Computed values

kagome FeGe | r2SCAN | elastic stiffness coefficient c13 37.64 GPa | elastic stiffness coefficient c33 221.6 GPa | elastic stiffness coefficient c44 51.18 GPa | largest local spin magnetic moment μ_spin 2.377 μ_B | ν (Hill average) 0.246 | longitudinal sound velocity vl (polycrystalline) 5.328 km s⁻¹ [measured: ordered moment 1.7 μB (for Fe, roughly)]
Hg3SnSe4 (I-42m, #121), under uniaxial strain of -1% in the [100] direction | MACE-MPA-0 (machine-learned potential) | energy relative to the unstrained structure 0.084 meV per atom | uniaxial stress (tension positive) -0.086 GPa
Zn7Ta (Fm-3m, #225), under uniaxial strain of +1.5% in the [111] direction | optB88-vdW | N(E) within ~0.2 eV of EF 0.301 states/eV per atom
CuAu-ordered CuInS2 (P-4m2), +0.5% uniaxial strain along [110] | rMS-RPBEl | energy relative to the unstrained structure 0.040 meV per atom | uniaxial stress (tension positive) 0.224 GPa